Simulation summary

InGaN<sub>2</sub> (space group P-4m2) by PBE → computed band gap 0.19 eV; vs experiment: In0.5Ga0.5N (alloy, wurtzite, P63mc): band gap = 1.75 eV (film, 295 K, optical absorption)
SnPbBa<sub>2</sub>O<sub>6</sub> (space group I4/m), P = 6 GPa by PBE+D3 → mean electron effective mass 0.31 m_e
Ga<sub>2</sub>InPSb<sub>2</sub> (space group I-4m2) by PBE → volume 29.2 Å³/atom
CsKFe4As4 (space group Cmmm), -2.25% uniaxial strain along [100], other dimensions held by PBE → mean distance to the nearest neighbour 2.570 Å, shortest distance from Fe to its first shell of neighbours 2.339 Å, longest distance from Fe to its first shell of neighbours 2.341 Å
GaB<sub>3</sub>P<sub>4</sub> (space group Cm) by PET-MAD-S 1.6 (machine-learned potential) → bulk modulus 139 GPa
Mg<sub>2</sub>GeSiO<sub>6</sub> (space group Cc), ε = +3.6% along [010], all other strain components zero by r²SCAN → hole mass (harmonic mean over directions) 4.136 m_e, uniaxial stress, positive in tension 4.897 GPa
cubic perovskite lead(II) zirconate by revPBE (remark: doubtful) → hole mass (harmonic mean over directions) 1.673 m_e
MoTiS<sub>2</sub>Se<sub>2</sub> (space group P3m1), (0001) in-plane biaxial strain of +4.5% by rVV10 → energy relative to the unstrained cell 46.15 meV/atom, mean in-plane stress, positive in tension 7.430 GPa
Al<sub>2</sub>Mn<sub>3</sub>La<sub>3</sub>C<sub>2</sub> (space group P-4m2) by PBEsol → lattice constant a 4.504 Å, lattice constant c 9.437 Å, density 5.722 g/cm³, mean distance to the nearest neighbour 2.337 Å, shortest distance from Mn to its first shell of neighbours 1.807 Å, longest distance from Mn to its first shell of neighbours 2.274 Å
Al<sub>2</sub>GaInSb<sub>4</sub> (space group Pm) by HSE06@PBE → computed smallest direct gap 0.629 eV
GeSb<sub>2</sub>SeTe<sub>3</sub>, two-dimensional (2D) nanosheet, uniaxially strained by -0.5% along a shortest lattice vector by LDA → computed smallest direct gap 0.531 eV
Mn<sub>2</sub>Cd<sub>4</sub>Se<sub>3</sub>Te<sub>3</sub> (space group Pm) by PET-OMat-S+D3(BJ) (machine-learned potential) → shear modulus (Hill average) 11.88 GPa, Young's modulus (Hill average) 32.72 GPa